Calculations on TiNbAl6 (Cmmm) with PET-MAD-S 1.6 (machine-learned potential) (remark: without LO-TO splitting) yield a highest Γ-point phonon frequency of 365 cm⁻¹.
Calculations on LaAl6 (Pm-3m) with DFT (PBEsol) (remark: without LO-TO splitting) yield a highest Γ-point phonon frequency of 587 cm⁻¹.
With DFT-LDA, we obtain for Zn2STe (P3m1) ((11-20) in-plane biaxial strain of -1.5%) (remark: without LO-TO splitting) a highest Γ-point phonon frequency of 323 cm⁻¹.
Calculations on Mn2CoFe (P4/mmm) with SevenNet-l3i5 (machine-learned potential) (remark: doubtful: it relaxed to a cell whose proportions differ from the given one's by over 8%; without LO-TO splitting) yield a highest Γ-point phonon frequency of 275 cm⁻¹.
With MACE-MPA-0+D3(BJ) (machine-learned potential), we obtain for HfVTi2O8 (Pmm2) (remark: without LO-TO splitting) a highest Γ-point phonon frequency of 703 cm⁻¹.
Measurements on ScN (Fm-3m) find a highest zone-centre phonon of 340.7 cm⁻¹ (film, spectroscopic ellipsometry). Calculations on ScN (Fm-3m) (at the lattice parameters of TiN) with SevenNet-l3i5 (machine-learned potential) (remark: without LO-TO splitting) yield a highest Γ-point phonon frequency of 458 cm⁻¹.
Calculations on CdZnS2 (P-4m2) (-3% axial strain in the [100] direction) with DFT (PBE) (remark: without LO-TO splitting) yield a highest Γ-point phonon frequency of 299 cm⁻¹.
Calculations on AuAlS2 (P-3m1) with DFT (PBEsol) (remark: without LO-TO splitting) yield a highest Γ-point phonon frequency of 382 cm⁻¹.
With DFT (PBEsol), we obtain for β-MoGe2 (I4/mmm) ((001) in-plane biaxial strain of +1%) (remark: without LO-TO splitting) a highest Γ-point phonon frequency of 268 cm⁻¹.
With MACE-MPA-0 (machine-learned potential), we obtain for cubic perovskite PbSnO3 (remark: without LO-TO splitting) a highest Γ-point phonon frequency of 624 cm⁻¹.
With DFT (PBE), we obtain for a sheet of BiCl3 (on the lattice of YCl3) (remark: without LO-TO splitting) a highest Γ-point phonon frequency of 248 cm⁻¹.
Measurements on BaZrO3 (cubic perovskite, Pm-3m) at ambient pressure find a highest zone-centre phonon of 516 cm⁻¹ (single crystal, infrared reflectivity with Kramers-Kronig analysis). With PET-MAD-S 1.6 (machine-learned potential), we obtain for cubic perovskite BaZrO3 (at 5 gigapascals) (remark: without LO-TO splitting) a highest Γ-point phonon frequency of 523 cm⁻¹.